Calculated properties

trigonal Nb2W [P-3m1] by HSE06 → average volume per atom 17.0 Å³ per atom
Cd3HgS2Te2 [P3m1] by r2SCAN → average volume per atom 30.2 Å³ per atom
trigonal PdPtSb2 [P-3m1] by r2SCAN+SOC (remark: doubtful) → average Fermi velocity 7.099 10⁵ m/s
trigonal ordered Hf1.5Zr0.5GaC [P3m1] by PBEsol → lowest zone-centre optic mode frequency (negative when imaginary) 55.20 cm-1, ρph(300 K) in the ab plane 13.66 μΩ cm, 300 K lattice-scattering resistivity along c 85.63 μΩ cm, electron-phonon coupling constant λ 0.262, electron mean free path at 300 K 9.995 nm
rhombohedral BiLuO3 [R-3] by SCAN0 → calculated Eg (direct) 4.658 eV
monoclinic FO2SbZn [P21/m] by MS-PBEl → calculated band gap 3.09 eV
triclinic Ge3HfMg4O12 [P-1] by WC (remark: doubtful) → directional harmonic mean hole mass ⟨1/mh*⟩⁻¹ 1.775 m_e
Cu2Sb-type AlGeMn [P4/nmm], -1% uniaxial strain along [001] by PBEsol → average volume per atom 14.3 Å³ per atom [lab value: unstrained AlGeMn (P4/nmm): volume 15.15 Å³/atom (diffraction)]
cubic ordered Zr0.5Ti0.5Cl3 [Fm-3m] by PBEsol (remark: not the ground state) → net magnetization 0.19 μB per atom
orthorhombic Al2InP2Sb [Imm2] by PET-OMat-S+D3(BJ) (machine-learned potential) → elastic Debye temperature θD 316.6 K
orthorhombic AlRu2Sc2 [Immm], on the lattice of Sc2Co2Al by r2SCAN (remark: without LO-TO splitting) → ω_max(Γ) 458 cm-1
monoclinic AgAl [Pm] by EAM (force field) → average volume per atom 16.7 Å³ per atom [lab value: AgAl (R-3m): volume 17.18 Å³/atom (diffraction)]